r2SCAN gives Y$_{2}$Ir$_{2}$Ge in No. 71 a mass density of 10.53 g cm⁻³, a formation energy ΔE$_{cp}$ relative to the most competing phases of 38 meV/atom, a cohesive energy E$_{c}$ of 6.19 eV per atom and a Fermi-level density of states of 0.60 per eV per atom. r2SCAN+rVV10 gives Bi$_{2}$ZnTiO$_{6}$ in No. 8 a formation energy from the elements of -2.0 eV per atom. r2SCAN gives Ag$_{3}$Hg$_{2}$In$_{3}$Te$_{8}$ in No. 81 a magnetization M of 0.0 Bohr magnetons per atom. r2SCAN gives V$_{5}$SiC$_{2}$ in No. 63 a mass density of 5.69 g cm⁻³, a formation energy ΔE$_{cp}$ relative to the most competing phases of 29 meV/atom, a cohesive energy E$_{c}$ of 6.00 eV per atom and a Fermi-level density of states of 0.45 per eV per atom. r2SCAN+rVV10 gives Bi$_{4}$O$_{4}$Se$_{3}$ in No. 38 a mass density of 8.78 g cm⁻³, a formation energy ΔE$_{cp}$ relative to the most competing phases of 55 meV/atom and a cohesive energy E$_{c}$ of 3.66 eV per atom. vdW-DF-cx predicts that orthorhombic SiAs2 in Pbam has a formation energy from the elements of -0.1 eV per atom. In the lab, it shows a formation enthalpy of -11.1 kJ/mol (298 K, direct synthesis drop calorimetry). r2SCAN predicts that MnFe$_{2}$Ga$_{3}$ in No. 65 has a shear modulus G of 66 GPa and an E-modulus of 169 GPa. r2SCAN gives BaSc$_{2}$S$_{4}$ in No. 62 a magnetization M of 0.0 Bohr magnetons per atom.